VMnZn6 (P4/mmm), -0.8% biaxial strain in the (001) plane
functional: PBEsol
remark: doubtful
N(E) within ~0.2 eV of E_F: 0.411 states/eV per atom
spin polarisation near the Fermi level: -0.81 %
highest spin moment of any atom: 2.381 μB
ΔE vs. the undeformed cell: 1.222 meV atom⁻¹
average in-plane stress (σ_xx + σ_yy)/2 (tensile > 0): -1.457 GPa

Sb2Ga3P5 (I-4m2, no. 119)
functional: PBE
N(E) within ~0.2 eV of E_F: 0.170 states/eV per atom

Pt2GaBi intermetallic (Pmmn, no. 59), -1% biaxial strain in the (001) plane
functional: PBEsol
N(E) within ~0.2 eV of E_F: 0.389 states/eV per atom
ΔE vs. the undeformed cell: 2.002 meV atom⁻¹
average in-plane stress (σ_xx + σ_yy)/2 (tensile > 0): -1.560 GPa

beta-diplatinum silicide, -4.5% biaxial strain in the (0001) plane, other dimensions held
functional: r2SCAN+SOC
N(E) within ~0.2 eV of E_F: 0.190 states/eV per atom
ΔE vs. the undeformed cell: 110.0 meV atom⁻¹
average in-plane stress (σ_xx + σ_yy)/2 (tensile > 0): -30.51 GPa

orthorhombic PtSi (Pnma), at 6 GPa
functional: PBEsol
N(E) within ~0.2 eV of E_F: 0.226 states/eV per atom

Si5C (I-4m2, no. 119), +1% uniaxial strain along [001]
functional: PBEsol
N(E) within ~0.2 eV of E_F: 0.072 states/eV per atom

PtHgIn intermetallic (P3m1, no. 156), -1.2% biaxial strain in the (0001) plane
functional: WC
N(E) within ~0.2 eV of E_F: 0.399 states/eV per atom

Hf2Ni2Sn intermetallic (P4/mbm, no. 127)
functional: PBEsol
N(E) within ~0.2 eV of E_F: 0.428 states/eV per atom

alpha-aluminum
functional: LDA
N(E) within ~0.2 eV of E_F: 0.392 states/eV per atom
mean magnitude of the group velocity on the Fermi surface: 15.12 10⁵ m/s
unscreened plasma energy averaged over polarisation directions: 12.58 eV
orientation-averaged ρλ product: 4.935 10⁻¹⁶ Ω m²
lab value: plasma energy 14.98 eV, product of resistivity and mean free path 7.6 10⁻¹⁶ Ω m² (single crystal, by Fuchs' model, residual resistivity against thickness)

CsCl-type MgPd (Pm-3m, no. 221), +3% uniaxial strain along [001], other dimensions held
functional: AM05
N(E) within ~0.2 eV of E_F: 0.406 states/eV per atom
uniaxial stress (+ tensile, − compressive): 2.642 GPa

MnFePd3Ni3 intermetallic (P4mm, no. 99)
functional: LDA
N(E) within ~0.2 eV of E_F: 0.754 states/eV per atom
spin polarisation near the Fermi level: -30.75 %
highest spin moment of any atom: 3.507 μB

SnZr2CGe2 (I-4m2), -4.5% biaxial strain in the (001) plane, other dimensions held
functional: PBE
N(E) within ~0.2 eV of E_F: 0.407 states/eV per atom
ΔE vs. the undeformed cell: 55.24 meV atom⁻¹
average in-plane stress (σ_xx + σ_yy)/2 (tensile > 0): -8.872 GPa

PdAuSn2 (P-3m1), -1.5% uniaxial strain along [0001]
functional: revPBE
N(E) within ~0.2 eV of E_F: 0.388 states/eV per atom
mean magnitude of the group velocity on the Fermi surface: 9.049 10⁵ m/s

Fe2PtNi intermetallic (R-3m, no. 166)
functional: vdW-DF-cx
N(E) within ~0.2 eV of E_F: 0.883 states/eV per atom
mean magnitude of the group velocity on the Fermi surface: 3.527 10⁵ m/s
spin polarisation near the Fermi level: -60.43 %
highest spin moment of any atom: 2.690 μB

CuAuSn intermetallic (I4/mmm, no. 139)
functional: PBE
N(E) within ~0.2 eV of E_F: 0.320 states/eV per atom
unscreened plasma energy averaged over polarisation directions: 7.052 eV
basal-plane Drude plasma energy ħω_p: 7.566 eV
bare c-axis plasma frequency ω_p,c: 5.892 eV
orientation-averaged ρλ product: 10.88 10⁻¹⁶ Ω m²
basal-plane ρλ: 9.565 10⁻¹⁶ Ω m²

tin lead silicide (Sn2Pb3Si3) (Cm, no. 8)
functional: optB88-vdW
N(E) within ~0.2 eV of E_F: 0.248 states/eV per atom